Calculated properties

- KMo2F7 [C2]: r2SCAN+U mean atomic volume 15.9 Å³ per atom
- Hg3O2 [P-1]: GGA-PBEsol mean atomic volume 17.9 Å³ per atom
- RbNaCaCl4 [P4122]: r2SCAN+rVV10 mean atomic volume 29.0 Å³ per atom
- Cu2MgS2 [P-3m1]: HSE06 mean atomic volume 15.7 Å³ per atom
- Mn2FeO6 [P1]: r2SCAN+U mean atomic volume 9.4 Å³ per atom
- TmMn6GaGe5 [Cm]: r²SCAN mean atomic volume 15.4 Å³ per atom
- Ba2C2O [P-3m1]: r²SCAN mean atomic volume 21.7 Å³ per atom
- MgAl2S4 (magnesium thioaluminate) [R3m]: r2SCAN+rVV10 mean atomic volume 20.0 Å³ per atom; vs expt.: MgAl2S4 (Pnma): volume = 19.10 Å³/atom (diffraction)
- Li2Ta3Os2Al [I-42d], without spin polarization: GGA-PBE mean atomic volume 15.4 Å³ per atom
- Cs2ScSbTe4 [P2/m]: r2SCAN+D3 mean atomic volume 37.3 Å³ per atom
- Ag2Fe4Se2S5 [C2]: r²SCAN mean atomic volume 22.2 Å³ per atom
- Zr2Mn3Ni [R-3m]: r²SCAN mean atomic volume 16.0 Å³ per atom
- FeCoIrAl [P4mm]: r²SCAN mean atomic volume 12.5 Å³ per atom
- Cu2ZnSiSe4 (copper zinc silicon selenide) [Pc]: r²SCAN mean atomic volume 21.1 Å³ per atom
- K2BeSiO4 [I-4]: r²SCAN mean atomic volume 12.5 Å³ per atom
- V5Se4 [I4/m]: r²SCAN mean atomic volume 18.2 Å³ per atom